Calculated properties

When hexagonal cesium dysprosium oxide (CsDyO2) (P6_3/mmc, hexagonal) is calculated with HSE (remark: 4f levels left out), the calculated minimum direct band gap is 4.46 eV and the calculated band-gap energy (incl. SOC) is 4.18 eV.
When MgSc2Te4 (C2/m) is calculated with rev-vdW-DF2, the calculated minimum direct band gap is 0.53 eV.
We ran HSE on rhombohedral In2S2Te (R3m, rhombohedral) and found that its calculated minimum direct band gap is 1.52 eV.
We ran HSE on antifluorite dipotassium sulfide and found that its calculated minimum direct band gap is 3.57 eV.
When rhombohedral sodium calcium chloride (NaCaCl3) (R-3, rhombohedral) is calculated with HSE, the calculated minimum direct band gap is 6.91 eV.
We ran HSE on tetragonal Ba2CaWO6 (barium calcium tungstate) (I4/m, tetragonal) and found that its calculated minimum direct band gap is 4.37 eV and its calculated band-gap energy (incl. SOC) is 4.33 eV. Measurements on it find a band gap of 3.6 eV (powder, diffuse reflectance).
We ran HSE on Na6BaI8 (Fm-3m) and found that its calculated minimum direct band gap is 4.64 eV.
We ran HSE on wurtsalt ZnZrN2 (P3m1) and found that its calculated minimum direct band gap is 3.94 eV.